First-principles data

- 2H-gallium monosulfide: r²SCAN+D4 mean atomic volume 22 Å3/atom [measured: volume = 21.57 Å³/atom (diffraction)]
- delta-YH2 (Fm-3m): MACE-MPA-0 (a learned potential that was trained on PBE), at its own relaxed structure and not DFT's mean atomic volume 12 Å3/atom [measured: volume = 12.02 Å³/atom (diffraction)]
- K2EuGeSe5 (P2_1/c, monoclinic): revPBE+D3 mean atomic volume 28 Å3/atom [measured: volume = 29.22 Å³/atom (167 K, diffraction)]
- Ba2CuTeO6 (C2/m): optB88-vdW mean atomic volume 15 Å3/atom [measured: Ba2CuTeO6 (I4/m): volume = 13.50 Å³/atom (diffraction)]
- β-lithium aluminide: optB88-vdW mean atomic volume 16 Å3/atom
- uranium(III) nitride (UN) (Fm-3m, cubic): r²SCAN-L mean atomic volume 15 Å3/atom [measured: volume = 14.56 Å³/atom (diffraction)]
- LiEuPSe4 (Ama2): r²SCAN+D3 mean atomic volume 25 Å3/atom
- Fe2BP3O12 (P6_3/m, hexagonal): r2SCAN mean atomic volume 12 Å3/atom [measured: volume = 11.49 Å³/atom (293 K, diffraction)]
- CuSe3Br (Pmna, orthorhombic): r²SCAN+rVV10 mean atomic volume 25 Å3/atom [measured: volume = 24.80 Å³/atom (diffraction)]
- RbPSe6 (Pca21): LDA mean atomic volume 26 Å3/atom [measured: volume = 28.92 Å³/atom (293 K, diffraction)]
- A15 Nb3Pb (Pm-3n, cubic): PBE mean atomic volume 19 Å3/atom [measured: volume = 18.30 Å³/atom (diffraction)]
- kagome Fe3Sn2 (R-3m): rev-vdW-DF2 mean atomic volume 16 Å3/atom
- ferroelectric sodium nitrite: MS2 mean atomic volume 13 Å3/atom [measured: volume = 13.92 Å³/atom (diffraction)]
- cubic perovskite barium metastannate: r2SCAN mean atomic volume 14 Å3/atom [measured: volume = 13.87 Å³/atom (diffraction)]
- Heusler Pd2TiSn (Fm-3m): BLYP mean atomic volume 18 Å3/atom
- chiolite Na5Al3F14: revPBE+D3 mean atomic volume 12 Å3/atom [measured: volume = 11.63 Å³/atom (diffraction)]